{"formula": "BaCo2Ge", "sg": "P6_3/mmc", "case": "pressure: 6 GPa", "xc": "r²SCAN", "remark": "doubtful", "atomic volume [Å³/atom]": 20.1}
{"formula": "Ca3LaPd4", "sg": "P4/mmm", "xc": "MACE-MPA-0 (machine-learned potential)", "atomic volume [Å³/atom]": 22.8}
{"formula": "V2GaS4", "sg": "I4_1/amd", "case": "uniaxial strain ∥ [110]: +2%", "xc": "GGA-PBEsol", "atomic volume [Å³/atom]": 17.6}
{"formula": "V2InO6", "sg": "C2/m", "xc": "PET-OMat-S (machine-learned potential)", "atomic volume [Å³/atom]": 12.0}
{"formula": "La4Zr3TiBi2Sb2", "sg": "C2", "xc": "r²SCAN", "atomic volume [Å³/atom]": 28.7}
{"formula": "HfZr3Se8", "sg": "P-4m2", "xc": "GGA-PBEsol", "atomic volume [Å³/atom]": 23.2}
{"formula": "In2AlTeSe2", "sg": "Cm", "case": "(001) biaxial strain, ε = -1%", "xc": "rev-vdW-DF2", "atomic volume [Å³/atom]": 29.9}
{"formula": "W2Pt2AlCu", "sg": "P2_1/m", "case": "(001) biaxial strain, ε = -1%", "xc": "EAM (force field)", "atomic volume [Å³/atom]": 15.2}
{"formula": "Cu2Al3", "sg": "P-3m1", "xc": "vdW-DF-cx", "atomic volume [Å³/atom]": 14.9}
{"formula": "FeNiAs", "sg": "P-62m", "xc": "WC", "remark": "not the ground state", "atomic volume [Å³/atom]": 12.1}
{"formula": "In2Ga2N3As", "sg": "R3m", "xc": "r²SCAN", "atomic volume [Å³/atom]": 16.1}
{"formula": "ScNb2In3", "sg": "Cmmm", "xc": "GGA-PBEsol", "atomic volume [Å³/atom]": 19.6}
{"formula": "InAlTe2", "sg": "I4/mcm", "case": "initial space group I4/mcm", "xc": "DFT-LDA", "atomic volume [Å³/atom]": 27.9}
{"formula": "CrCo2Ge", "sg": "P4/mmm", "case": "pressure: 4 GPa", "xc": "r²SCAN", "atomic volume [Å³/atom]": 11.4}
{"formula": "C6H6Al2F2O4", "sg": "P-1", "xc": "rVV10", "atomic volume [Å³/atom]": 10.5}
{"formula": "ScAgV2O7", "sg": "C2", "case": "uniaxial strain ∥ [100]: -2.4%", "xc": "GGA-PBEsol", "atomic volume [Å³/atom]": 13.5}
{"formula": "Nb5MoCo4", "sg": "P4/mmm", "case": "(001) biaxial strain, ε = -0.5%", "xc": "r²SCAN", "atomic volume [Å³/atom]": 14.5}
{"formula": "V3Ir2", "sg": "P4/mmm", "xc": "PET-OMat-S (machine-learned potential)", "atomic volume [Å³/atom]": 13.8}
{"formula": "Ag2Se", "sg": "Pn-3m", "measured": "Ag2Se (P212121): volume = 19.80 Å³/atom (diffraction)", "xc": "r²SCAN", "atomic volume [Å³/atom]": 30.0}
{"formula": "PtAu2Fe4", "sg": "Cmmm", "xc": "GGA-PBEsol", "atomic volume [Å³/atom]": 13.9}
{"formula": "CdGa2S2Se2", "sg": "P1", "xc": "r²SCAN", "atomic volume [Å³/atom]": 24.5}
{"formula": "PtTi4Al5", "sg": "P4/m", "case": "+1.2% uniaxial strain along [001]", "xc": "GGA-PBEsol", "atomic volume [Å³/atom]": 15.5}
{"formula": "HfPd9Ga2", "sg": "P4/mmm", "xc": "HSE", "atomic volume [Å³/atom]": 15.1}
{"formula": "Sr2Ir4CuSb3", "sg": "P-4m2", "xc": "SG4", "atomic volume [Å³/atom]": 20.5}
{"formula": "Ru2NiCu5", "sg": "C2/m", "case": "pressure: 10 GPa", "xc": "PET-OMat-S (machine-learned potential)", "atomic volume [Å³/atom]": 11.8}
{"formula": "PbTiTeO6", "sg": "P-6c2", "xc": "GGA-PBEsol", "atomic volume [Å³/atom]": 14.0}
{"formula": "MoWIr2Co4", "sg": "Amm2", "xc": "r²SCAN", "remark": "doubtful", "atomic volume [Å³/atom]": 12.7}
{"formula": "Cd5CuO6", "sg": "P31m", "xc": "SevenNet-l3i5 (machine-learned potential)", "atomic volume [Å³/atom]": 16.2}
{"formula": "CSe2", "sg": "Pbcn", "xc": "HSE06+D3", "atomic volume [Å³/atom]": 33.9}
{"formula": "Co2Pt3Ni2", "sg": "I4mm", "xc": "GGA-PBEsol", "atomic volume [Å³/atom]": 12.6}
{"formula": "Hf5Cd4Al", "sg": "P4/mmm", "case": "(001) biaxial strain, ε = +1%", "xc": "HISS", "atomic volume [Å³/atom]": 20.7}
{"formula": "C3H6N8", "sg": "P-1", "case": "pressure: 0.5 GPa", "measured": "C3H6N8 (P-1) at ambient pressure: volume = 8.57 Å³/atom (150 K, diffraction)", "xc": "PET-OMat-S+D3(BJ) (machine-learned potential)", "atomic volume [Å³/atom]": 8.4}